Computed values

Ni3Ta2 in P4/nmm, biaxial ε∥ = -0.5%, (001) plane
functional: r²SCAN
calculated band gap Eg: 0.00 eV

SnVTeS2Se in Cm
functional: HSE03
net magnetic moment μ: 0.24 Bohr magnetons per atom

SnTa2S2Se4 in P3m1
functional: r²SCAN+D3(BJ)
atomic volume: 23.0 A^3/atom

ScAu6Bi in P4/mmm, on the lattice of ScPd6Bi
functional: HSE
calculated band gap Eg: 0.00 eV

Ni2CoFeMn2 in P3m1, keeping the Mn2FePtNi2 lattice
functional: LDA
calculated band gap Eg: 0.00 eV

Sn3Hf2S2Se8 in P3m1
functional: r²SCAN+D3(BJ)
harmonic average of the effective mass of holes over crystal directions: 0.304 m_0

CrSi2-type tantalum digermanide
functional: optB86b-vdW
enthalpy of formation: -0.25 eV atom⁻¹

MgPbSe2 in P4/mmm
functional: GGA-PBEsol
enthalpy of formation: -0.78 eV atom⁻¹

germanium diselenide in P41212, +4.5% shear deformation between [100] and [001]
functional: GGA-PBEsol
average electron effective mass: 0.57 m_0

Ti5Cd3 in Cmmm
functional: PET-MAD-S 1.6 (machine-learned potential)
bulk modulus B: 101 GPa

chalcopyrite copper indium telluride
functional: HSE
atomic volume: 30.5 A^3/atom
observed: volume 29.33 Å³/atom (diffraction)

Sn3SeS3Te2 in P3m1
functional: HSE06+D3(BJ)
remark: doubtful: it includes the strain energy of another functional's geometry
enthalpy of formation: -0.34 eV atom⁻¹

Ba2AgLiTe2F2 in P-4m2
functional: GGA-PBEsol
harmonic average of the effective mass of holes over crystal directions: 0.486 m_0
modulus of rigidity (Hill average): 22.57 GPa
Hill Young's modulus EH: 57.94 GPa
C11: 86.24 GPa
C12: 24.80 GPa

PbAgKSe2 in P2/c
functional: BEEF-vdW
harmonic average of the effective mass of holes over crystal directions: 0.844 m_0

ordered NaZn0.5Cd0.5As in P-4m2
functional: HSE
calculated smallest valence-to-conduction band gap at the same k-point: 0.685 eV

ordered GaSb0.5P1.5 in P3m1
functional: LDA
density of states within about 0.4 eV of the Fermi energy: 0.252 states/eV per atom

Cd3Mg3S4Se2 in P3m1
functional: HSE
calculated band gap Eg: 2.36 eV

alpha-lead(IV) oxide, ε_[100] = -1.6%, uniaxial
functional: r²SCAN
unit-cell parameter a: 4.977 Å
b: 6.006 Å
c lattice constant: 5.525 Å
crystal density: 9.620 g/cm³
avg. NN distance rNN: 2.139 Å
shortest Pb–neighbor distance in the first coordination shell: 2.139 Å
observed: PbO2 (Pbcn): a = 4.947, b = 5.951, c = 5.497 Å (diffraction, on the paper's own axes); unstrained PbO2 (α (columbite type), Pbcn): density 9.75 g/cm³

La2STeH2 in P-3m1, ε_[1-100] = +2%, uniaxial
functional: DD-RSH-CAM
calculated smallest valence-to-conduction band gap at the same k-point: 2.575 eV

InCu2TlCl6 in R-3, ε_[11-20] = -1.5%, uniaxial
functional: r²SCAN
strain energy: 0.255 meV/atom
σ (uniaxial, tension positive): -0.157 GPa

AmOBr, sheet
functional: HSE
net magnetic moment μ: 2.00 Bohr magnetons per atom

Sn3Rh2RuU3 in P-6, biaxial ε∥ = +1.5%, (0001) plane
functional: BEEF-vdW
density of states within about 0.2 eV of the Fermi energy: 1.445 states/eV per atom
spin polarization ratio near the Fermi energy: 69.83 %
max. atomic spin moment ms: 2.148 Bohr magnetons
strain energy: 3.643 meV/atom
⟨σ∥⟩ (tension positive): 2.020 GPa

Sn3ZrSe8 in P-3m1, +3.38% shear deformation between [11-20] and [0001]
functional: PET-OMat-S+D3(BJ) (machine-learned potential)
strain energy: 0.860 meV/atom
σ_shear: 0.318 GPa

Au2PdMg4 in R-3m
functional: GGA-PBEsol
density of states within about 0.2 eV of the Fermi energy: 0.322 states/eV per atom

Al4CuRu3 in Pmmm
functional: PBEsol+DMFT
calculated band gap Eg: 0.00 eV

B3NAs2 in P3m1
functional: LAK
density of states within about 0.4 eV of the Fermi energy: 0.017 states/eV per atom

ZnAs2F12 in P-1
functional: rev-vdW-DF2
calculated band gap Eg: 3.70 eV

PtCs2F5 in P4/mmm, keeping the Fr2PtF5 lattice
functional: GGA-PBEsol
density of states within about 0.2 eV of the Fermi energy: 0.062 states/eV per atom

ordered Sn0.25Ge0.75Se0.5Te0.5 in R3m
functional: N12
harmonic average of the effective mass of holes over crystal directions: 0.228 m_0

ordered CdS0.2Se0.2Te0.6 in R3m, R3m site ordering, fraction of unlike pairs = 7%
functional: GGA-PBEsol
atomic volume: 31.0 A^3/atom

KB2SbO6 in R-3
functional: DD-PBE0
calculated smallest valence-to-conduction band gap at the same k-point: 7.828 eV

PdNb3 in Pm-3n
functional: GGA-PBEsol
bulk modulus B: 202 GPa